Calculated properties

LDA gives cubic titanium orthosilicate (TiSiO$_{4}$) [F$\bar{4}$3m] a volume of 20.1 Å³/atom.
In the lab, Pr3Co11B4 (P6/mmm) shows a volume of 12.41 Å³/atom (diffraction). PBE gives Pr3Co11B4 [P6/mmm] a volume of 12.4 Å³/atom.